* Al1 Mo1 Ni1 (Imma): r2SCAN meta-GGA calculated electronic band gap 0.00 eV
* Be1 Cl3 Rb1 (Cmc2₁), +2.4% strain applied along the [001] axis: HISS calculated electronic band gap 7.37 eV
* As2 In4 P1 Sb1 (R3m): DFT (PBEsol) calculated electronic band gap 0.00 eV
* Ca3WO6 (P21/c), +2.4% biaxial strain in the (100) plane: DFT (PBEsol) calculated electronic band gap 3.19 eV [measured: unstrained Ca3WO6 (P21/c): band gap = 3.6 eV (powder, diffuse reflectance)]
* AcAgOS (P4/nmm): DFT (PBEsol) calculated electronic band gap 1.14 eV
* KTaO3 (Pm-3m): DD-r2SCANH calculated electronic band gap 4.00 eV [measured: band gap = 3.5 eV (powder, diffuse reflectance)]
* O2 Sr1 (Immm), under 2.5 GPa pressure: DFT (PBEsol) calculated electronic band gap 2.07 eV
* La2InSi2 (Immm): r2SCAN+D3(BJ) calculated electronic band gap 0.00 eV
* Ag2 S3 Sc2 Se1 (C2): PBEsol0 calculated electronic band gap 3.33 eV
* Al1 Cu2 Ir1 (F-43m): AM05 calculated electronic band gap 0.00 eV
* Bi2 Pd1 Pt2 (R-3m): OFR2 calculated electronic band gap 0.00 eV
* Cu4 K1 O4 Rb3 (Imm2): r2SCAN+D4 calculated electronic band gap 1.26 eV
* Ag1 Au5 (Cmmm), +0.5% strain applied along the [010] axis: HSE06 hybrid DFT calculated electronic band gap 0.00 eV
* Al1 Li1 Te2 (P3m1): DFT (PBEsol) calculated electronic band gap 0.58 eV
* wolframite-type ScTaO₄: HSE06 hybrid DFT calculated electronic band gap 5.75 eV
* Mo (Im-3m), +1.6% biaxial strain in the (110) plane: vdW-DF-cx calculated electronic band gap 0.00 eV [measured: unstrained Mo (Im-3m): band gap = 0 eV (a metal, no gap)]
* Ag1 O4 Ta1 Tl2 (Cm), with the lattice vectors of KTl₂TaO₄: TPSSh calculated electronic band gap 3.50 eV
* Be1 H1 Sb1 Sr1 (P3m1), +1.5% strain applied along the [0001] axis: r2SCAN meta-GGA calculated electronic band gap 1.70 eV
* As2 Mg1 O6 (P-31m), -2.4% strain applied along the [11-20] axis: HSE06 hybrid DFT calculated electronic band gap 5.64 eV
* Mg4HgS2Se3 (R3m), +3.6% shear strain between [11-20] and [0001]: r2SCAN+D3(BJ) calculated electronic band gap 1.24 eV
* As1 Ga2 P1 Se6 Te2 (P1): DFT (PBEsol) calculated electronic band gap 0.53 eV
* Cd3 Se4 Zn1 (P3m1): HISS calculated electronic band gap 2.04 eV
* As7 In8 Sb1 (P-4m2): TASK calculated electronic band gap 0.48 eV
* Al1 Lu1 O6 Sc2 (R3): DFT-LDA calculated electronic band gap 4.28 eV
* Ir1 P2 Y1 (I-4m2), with the lattice vectors of YNiP₂: DFT (PBEsol) calculated electronic band gap 0.00 eV
* Cd2GeSiBi4 (I-4), at 3 GPa: DFT (PBEsol) calculated electronic band gap 0.00 eV
* Ca1 In2 La4 N2 Sr1 (I4/mmm), +1.2% strain applied along the [110] axis: DFT (PBEsol) calculated electronic band gap 0.00 eV
* La1 Ni1 Sb1 (P6₃/mmc): optB88-vdW calculated electronic band gap 0.00 eV
* infinite-layer CaCuO₂, -1% strain applied along the [100] axis: r2SCAN meta-GGA calculated electronic band gap 0.00 eV [measured: unstrained CaCuO2 (P4/mmm): band gap = 1.5 eV]
* WMo3Te8 (Imm2), +3% biaxial strain in the (010) plane: HSE06 hybrid DFT calculated electronic band gap 0.79 eV
* F (I4/m): r2SCAN+rVV10 calculated electronic band gap 4.00 eV
* Al1 As1 Ga1 Sb1 (P3m1), under 4 GPa pressure: HSE06 hybrid DFT calculated electronic band gap 1.07 eV